Computed values

[DFT-r2SCAN] Co3H (P-3m1): largest atomic moment = 2.01 μB, magnetisation = 0.00 T, size of the spin polarisation at Fermi level = 0.0 %, lead of parallel spins over the best other order = -28.6 meV per magnetic atom
[DFT-r2SCAN] cobalt zirconium germanide (Co2ZrGe) (#194): largest atomic moment = 1.31 μB, magnetisation = 0.00 T, size of the spin polarisation at Fermi level = 0.0 %, lead of parallel spins over the best other order = -57 meV per magnetic atom
[DFT-PBE] cesium gadolinium sulfide (Cs5GdS4) (#23): largest atomic moment = 6.90 μB, magnetisation = 0.18 T, lead of parallel spins over the best other order = 0.0 meV per magnetic atom
[DFT-r2SCAN] RbMn2PPo (#107): largest atomic moment = 3.98 μB, magnetisation = 0.00 T, lead of parallel spins over the best other order = -365 meV per magnetic atom
[DFT (LDA)] MnBe3 intermetallic (#221): largest atomic moment = 0.77 μB, magnetisation = 0.27 T, size of the spin polarisation at Fermi level = 59 %, lead of parallel spins over the best other order = 5 meV per magnetic atom
[DFT-PBE] vanadium iron beryllium boride (VFe2BeB4) (#47): largest atomic moment = 1.02 μB, magnetisation = 0.37 T, size of the spin polarisation at Fermi level = 7 %, lead of parallel spins over the best other order = 0.0 meV per magnetic atom
[DFT-r2SCAN] lanthanum yttrium titanium oxide (LaYTi2O6) (#11): largest atomic moment = 0.61 μB, magnetisation = 0.00 T, lead of parallel spins over the best other order = -1 meV per magnetic atom
[r2SCAN+rVV10] NiSeI (#156): largest atomic moment = 0.94 μB, magnetisation = 0.18 T, size of the spin polarisation at Fermi level = 86 %, lead of parallel spins over the best other order = 11 meV per magnetic atom
[DFT-r2SCAN] europium silver gold antimonide (Eu2AgAuSb2) (#187): largest atomic moment = 6.91 μB, magnetisation = 1.01 T, size of the spin polarisation at Fermi level = 90 %, lead of parallel spins over the best other order = 3 meV per magnetic atom
[DFT-PBE] calcium manganese phosphide (CaMn6P4) (#187): largest atomic moment = 1.83 μB, magnetisation = 0.00 T, size of the spin polarisation at Fermi level = 0.0 %, lead of parallel spins over the best other order = -17 meV per magnetic atom
[DFT-r2SCAN] neodymium cuprate (#64) (remark: 4f moments left out): largest atomic moment = 0.51 μB, magnetisation = 0.00 T, lead of parallel spins over the best other order = -101 meV per magnetic atom [experimental value: Nd2CuO4 (I4/mmm): ordered moment 1.3 μB (for Nd, roughly, at 0.4 K, by neutron scattering, on a single crystal)]
[r2SCAN+rVV10] (NO2)IrF6 (#10): largest atomic moment = 0.88 μB, magnetisation = 0.00 T, lead of parallel spins over the best other order = -2 meV per magnetic atom
[r2SCAN+U] rubidium copper iron fluoride (RbCuFeF7) (#14): largest atomic moment = 3.96 μB, magnetisation = 0.00 T, lead of parallel spins over the best other order = -1 meV per magnetic atom
[r2SCAN+U+rVV10] iron platinum chloride (Fe2PtCl8) (#12): largest atomic moment = 3.83 μB, magnetisation = 0.00 T, lead of parallel spins over the best other order = -6 meV per magnetic atom
[r2SCAN+U] strontium manganese oxide (Sr5Mn5O13) (#83): largest atomic moment = 3.21 μB, magnetisation = 0.00 T
[DFT-r2SCAN] yttrium manganese carbide (Y2Mn2C3) (#12): largest atomic moment = 1.73 μB, magnetisation = 0.00 T, size of the spin polarisation at Fermi level = 0.0 %, lead of parallel spins over the best other order = -120 meV per magnetic atom